Calculated properties

Formula	Symmetry	System	Method	Result	experiment
InGa3Te3Se	P3m1	+1.5% biaxial strain in the (0001) plane, other dimensions held	HSE06+D3	computed minimum vertical band gap 1.036 eV; strain energy per atom 3.585 meV/atom; average in-plane stress (tensile positive) 1.543 GPa	-
RbLi2F3	Immm	on the lattice of KLi2F3	r2SCAN	computed minimum vertical band gap 8.768 eV	-
Li2Tl2STe3	C2	-0.5% biaxial strain in the (001) plane	DD-r2SCANH+SOC	computed minimum vertical band gap 1.385 eV	-
Cu2Ga2Se3Te	C2	-	r2SCAN	computed minimum vertical band gap 0.567 eV	-
MgZnO2	P4/mmm	+1.5% uniaxial strain along [110]	B3LYP	computed minimum vertical band gap 4.974 eV	MgZnO2 (alloy, P63mc): band gap = 4.5 eV (film)
wurtzite boron phosphide	-	+1% biaxial strain in the (10-10) plane	GFN1-xTB (tight binding)	computed minimum vertical band gap 2.592 eV	BP (F-43m): smallest direct gap = 4.25 eV (film, photo- and electroreflectance)
4H-silicon carbide	P63mc	-	HSE06	computed minimum vertical band gap 4.437 eV	SiC (cubic, F-43m): smallest direct gap = 6.0 eV (300 K)
BeHg3TeS3	R3m	-1.6% uniaxial strain along [1-100]	HSE06	computed minimum vertical band gap 1.239 eV; strain energy per atom 1.045 meV/atom; σ (uniaxial, tension positive) -0.837 GPa	-